{"formula": "LiMg3Cu4Sb4", "sg": "P-43m", "xc": "r²SCAN", "heat of formation [eV atom⁻¹]": -0.37}
{"formula": "Ca2Ti3O8", "sg": "C2/m", "xc": "r²SCAN", "calculated lowest direct bandgap [eV]": 3.43}
{"formula": "ThZr5C3N3", "sg": "P21/m", "xc": "r²SCAN", "heat of formation [eV atom⁻¹]": -1.43}
{"formula": "β-PbO", "sg": "Pbcm", "xc": "HSEsol", "V/N [Å³/atom]": 19.6, "observed": "volume = 19.30 Å³/atom (diffraction)"}
{"formula": "ordered V2W1.5Mo0.5O11", "sg": "P1", "xc": "r²SCAN+rVV10", "heat of formation [eV atom⁻¹]": -2.36}
{"formula": "Ra3GaN3", "sg": "Cmcm", "xc": "r²SCAN", "mass density [g/cm^3]": 7.91, "cohesive energy E_c [eV atom⁻¹]": 3.53}
{"formula": "Ti6O2N", "sg": "P-31m", "case": "(10-10) surface plane", "xc": "r²SCAN", "work function [eV]": 3.22}
{"formula": "LiMn31Si8B12", "sg": "Pm", "xc": "r²SCAN", "shear modulus μ [GPa]": 115, "Young's modulus E [GPa]": 272}
{"formula": "titanium disilicide (TiSi2)", "sg": "Immm", "xc": "r²SCAN", "mass density [g/cm^3]": 4.13, "cohesive energy E_c [eV atom⁻¹]": 5.02, "density of states at the Fermi energy [per eV per atom]": 0.406, "observed": "TiSi2 (Fddd): density = 4.07 g/cm³"}
{"formula": "Zr5CSb3", "sg": "P63/mcm", "xc": "r²SCAN", "mass density [g/cm^3]": 7.70, "energy relative to competing phases [meV/atom]": -11, "cohesive energy E_c [eV atom⁻¹]": 5.74, "density of states at the Fermi energy [per eV per atom]": 0.69}
{"formula": "GeSi8C9", "sg": "P31m", "xc": "r²SCAN+rVV10", "V/N [Å³/atom]": 10.5}
{"formula": "CoNi2", "sg": "R-3m", "xc": "r²SCAN", "total magnetic moment per atom [μ_B/atom]": 1.11}